Calculated properties

cadmium nickel fluoride (CdNi2F7) (space group C2/c) by r²SCAN+U → atomic volume 13.4 Å3/atom
iron chloride (Fe2Cl7) (space group P-31m) by r²SCAN+rVV10 → atomic volume 26.8 Å3/atom
Hf-V-Ga compound Hf2V3Ga (space group P63/mmc), without spin polarization by r2SCAN meta-GGA → atomic volume 16.4 Å3/atom
Hf-Ta-Co compound HfTaCo (space group Fmmm) by r2SCAN meta-GGA → atomic volume 16.3 Å3/atom
Lu-Rh-In-Sn compound Lu3Rh2In3Sn (space group P-6) by DFT (PBE) → atomic volume 22.1 Å3/atom
scheelite-type strontium molybdate by r²SCAN+rVV10 → atomic volume 14.4 Å3/atom [observed: volume = 14.55 Å³/atom (diffraction)]
uranium vanadium sulfide (UVS3) (space group Pnma) by r2SCAN meta-GGA → atomic volume 19.7 Å3/atom
calcium lutetium rhodium silicide (CaLuRh3Si) (space group R-3m) by r2SCAN meta-GGA → atomic volume 16.8 Å3/atom
LiMnO2 (lithium manganese(III) oxide) (space group P21/m) by r²SCAN+U+rVV10 → atomic volume 9.1 Å3/atom [observed: LiMnO2 (Pmmn): volume = 9.23 Å³/atom (diffraction)]
BaP2O6 (space group Pc) by r2SCAN meta-GGA → atomic volume 15.1 Å3/atom [observed: BaP2O6 (P212121): volume = 14.08 Å³/atom (diffraction)]
V-Ru-Ir compound V3Ru3Ir2 (space group Cmmm) by r2SCAN meta-GGA → atomic volume 13.6 Å3/atom
mercury manganese bromide (HgMnBr4) (space group R-3m) by r²SCAN+rVV10 → atomic volume 28.0 Å3/atom
Sc4N2S3 (space group C2/m) by r2SCAN meta-GGA → atomic volume 17.4 Å3/atom
potassium nickel fluoride (KNiF4) (space group Cmcm) by r²SCAN+U → atomic volume 14.1 Å3/atom
TaV4SnC3 (space group Pmn21) by DFT (PBE) → atomic volume 12.2 Å3/atom
Na4SrSeI4 (space group I-4) by r2SCAN meta-GGA → atomic volume 33.3 Å3/atom
Sc3AlO6 (space group Cmc21) by DFT (PBE) → atomic volume 11.1 Å3/atom
strontium antimonide (Sr2Sb3) (space group I4/mmm) by r2SCAN meta-GGA → atomic volume 33.9 Å3/atom
K3Mo2Cl9 (potassium nonachlorodimolybdate(III)) (space group P63/m) by r²SCAN+rVV10 → atomic volume 25.4 Å3/atom [observed: volume = 25.91 Å³/atom (diffraction)]
Mn7Al2O10 (space group C2) by r²SCAN+U → atomic volume 13.1 Å3/atom
barium tantalum molybdenum oxide (Ba2TaMoO6) (space group P4/mmm) by r2SCAN meta-GGA → atomic volume 13.7 Å3/atom
cesium thallium iron fluoride (Cs2TlFeF6) (space group Fm-3m) by DFT (PBE) → atomic volume 20.7 Å3/atom
cesium magnesium titanium sulfide (Cs2MgTiS4) (space group Fddd) by DFT (PBE) → atomic volume 34.3 Å3/atom
mercury gold oxide (HgAu2O4) (space group I41/a) by r2SCAN meta-GGA → atomic volume 13.2 Å3/atom
(H3O)UO2(PO4) (space group P21) by r²SCAN+rVV10 → atomic volume 12.7 Å3/atom
RbCr3O8 (space group C2/m) by r2SCAN meta-GGA → atomic volume 15.6 Å3/atom
Ta3Fe2Si3 (space group P63/mcm) by DFT (PBE) → atomic volume 14.1 Å3/atom
Sr2Mg15Al2 (space group R-3m) by r2SCAN meta-GGA → atomic volume 24.8 Å3/atom
Li-Eu-Ga-Sn compound LiEu2GaSn2 (space group P3m1) by r²SCAN+rVV10 → atomic volume 25.5 Å3/atom
CsLuCl4 (space group I41/a) by DFT (PBE) → atomic volume 39.0 Å3/atom
manganese osmium phosphide (MnOsP) (space group P-6) by r2SCAN meta-GGA → atomic volume 13.5 Å3/atom
thorium osmium iridium silicide (Th2Os3Ir3Si4) (space group P6/mmm) by r2SCAN meta-GGA → atomic volume 16.6 Å3/atom